crystal; symmetry; case; theory; computed E_gap [eV]; expt.
MnO5Se2(001) surface; C2/c; 10.2 Å thick film; HSE06; 3.78; -
SrMg2O3; Immm; (010) surface, 8.3 Å film; HSE06; 4.00; -
RhNiSi4; R-3m; (11-20) surface, 7.8 Å film; r²SCAN; 0.00; -
K2NaO4Sb(100) surface; I-4; 15.3 Å thick film; HSE06; 4.18; -
NbAs2; C2/m; (100) surface, 16.3 Å film; SCAN; 0.00; bulk NbAs2 (C2/m): band gap 0 eV (a metal, no gap)
Ti7Rh; Immm; -; HISS; 0.00; -
yttrium copper silicide YCu2Si2; -; (100) thin film, ≈8-Å-thick layer; LDA; 0.00; -
F2OPt; Pca2_1; -; HSE06+D3; 2.39; -
scandium zirconium oxide Sc3ZrO; Cm; -; HSE06; 0.00; -
bismuth iron oxide BiFeO3; R-3c; -; PBEsol+DMFT; 1.96; -
magnesium titanium oxide MgTiO3; P-1; -; r2SCAN+D3(BJ); 3.99; MgTiO3 (R-3): band gap 3.7 eV (298 K)
IrAg2CuAl4; P3m1; (11-20) surface, 8.4 Å film; HSE06; 0.00; -